## C₁₄H₉I (space group Pnma), external pressure of 3 GPa
PET-OMAD-S+D3(BJ) (machine-learned potential) results
remark: doubtful: it relaxed to a cell whose proportions differ from the given one's by over 8%
V/N: 9.1 A^3/atom
experiment: C14H9I (Pnma) at ambient pressure: volume = 11.48 Å³/atom (293 K, diffraction)

## TaNbCo₂Si₄ (space group P4̄m2)
SevenNet-0 (machine-learned potential) results
V/N: 13.6 A^3/atom

## Cd₂ZnS₂Se (space group Cmc2₁)
MACE-MPA-0 (machine-learned potential) results
V/N: 25.3 A^3/atom

## Sc₃CoPt₂ (space group P4/mmm)
CHGNet 0.3.0 (machine-learned potential) results
V/N: 17.1 A^3/atom

## InSeBr (space group P6₃mc)
r2SCAN+D4 results
V/N: 28.7 A^3/atom

## C₂₈H₂₂O₂S₄ (space group P2₁/c), external pressure of 1.5 GPa
r2SCAN+rVV10 results
remark: doubtful: the cell isn't fully relaxed
V/N: 9.6 A^3/atom
experiment: C28H22O2S4 (P21/c) at ambient pressure: volume = 10.96 Å³/atom (173 K, diffraction)

## Sr₂CaRuO₆ (space group I4/m)
hybrid DFT (HSE06) results
V/N: 13.5 A^3/atom

## AgBC₄N₄ (space group P4̄3m), under biaxial strain of -1.6% in the (001) plane
DFT (r2SCAN) results
V/N: 18.8 A^3/atom

## Ag₁₅P₄S₁₆Cl₃ (space group I4̄3d), under biaxial strain of -3% in the (110) plane
r2SCAN+D3(BJ) results
remark: doubtful: the cells may differ in a second way, such as a distortion that only some of them made, so their differences needn't come from the stated change
V/N: 20.8 A^3/atom
experiment: unstrained Ag15P4S16Cl3 (I-43d): volume = 21.49 Å³/atom (diffraction)

## Ag8Ni (space group I4/mmm), +3% biaxial strain in the (001) plane
r2SCAN+rVV10 results
V/N: 16.3 A^3/atom

## In₄Ga₂Te₃Se₃ (space group P3m1), external pressure of 4 GPa
rev-vdW-DF2 results
V/N: 27.9 A^3/atom

## LiO₂Cl (space group Cmcm)
vdW-DF2 results
V/N: 14.8 A^3/atom
experiment: LiO2Cl (P42/ncm): volume = 14.35 Å³/atom (293 K, diffraction)

## Ba₂MnO₃ (space group P3̄m1)
DFT-PBEsol results
V/N: 17.0 A^3/atom
experiment: Ba2MnO3 (Cc): volume = 17.88 Å³/atom (diffraction)

## B1 HfC
AM05 results
V/N: 12.2 A^3/atom

## MgTe (space group P4₂/mnm), -1% strain applied along the [100] axis
DFT (r2SCAN) results
V/N: 35.1 A^3/atom
experiment: unstrained MgTe (P63mc): volume = 33.00 Å³/atom (diffraction)

## CrAs₂ (space group Pnn2), external pressure of 2.5 GPa
DFT (r2SCAN) results
V/N: 17.3 A^3/atom